Calculated properties

With DFT (PBEsol), we obtain for Sr2PdLiAs2 [Pmma] a formation energy of -0.95 eV/atom.

Calculations on Cu2Au3Sn [Cmmm] with DFT-LDA yield a formation energy of 0.01 eV/atom.

Calculations on Ca2HfO4 [I4/mmm] with SevenNet-0 (machine-learned potential) yield a formation energy of -3.18 eV/atom.

With DFT (PBEsol), we obtain for FeCo5Ga2 [I4/mmm] (under uniaxial strain of +2% in the [100] direction) a mean atomic volume of 11.4 Å³ per atom.

Calculations on Ta9Ir [C2/m] (under uniaxial strain of +1% in the [010] direction) with r2SCAN meta-GGA yield an a of 13.83 Å, a b-axis length of 4.697 Å, a unit-cell parameter c of 5.640 Å, a mass per unit volume of 17.16 g/cm3, a mean distance to the closest neighbouring atom of 2.797 Å and a shortest bond length from Ta to its first coordination sphere of 2.786 Å.

Calculations on Ca2Sc3S6 [C2/m] with DFT (PBEsol) yield an incompressibility of 67 GPa.

Calculations on Hf2SSe3 [P3m1] (-2% equibiaxial strain in (0001)) with r2SCAN+D3(BJ) yield a calculated VBM–CBM gap of 0.46 eV. Experiment gives unstrained Hf2SSe3 (alloy, P-3m1) a band gap of 1.35 eV (300 K, optical absorption edge).

With r2SCAN meta-GGA, we obtain for In6GaAs2Sb5 [R3m] an a of 4.511 Å, a unit-cell parameter c of 77.39 Å, a mass per unit volume of 5.542 g/cm3 and a mean distance to the closest neighbouring atom of 2.723 Å.

Calculations on Co4IrAl5 [P4/mmm] with DFT (PBEsol) yield a formation energy of -0.69 eV/atom.

With DFT (PBEsol), we obtain for VMoB [Cmcm] a formation energy of -0.53 eV/atom.

Calculations on C10H7P3 [P-1] with rVV10 yield an incompressibility of 12 GPa.

With DFT-LDA, we obtain for CaSnCl6 [R-3] a formation energy of -1.76 eV/atom.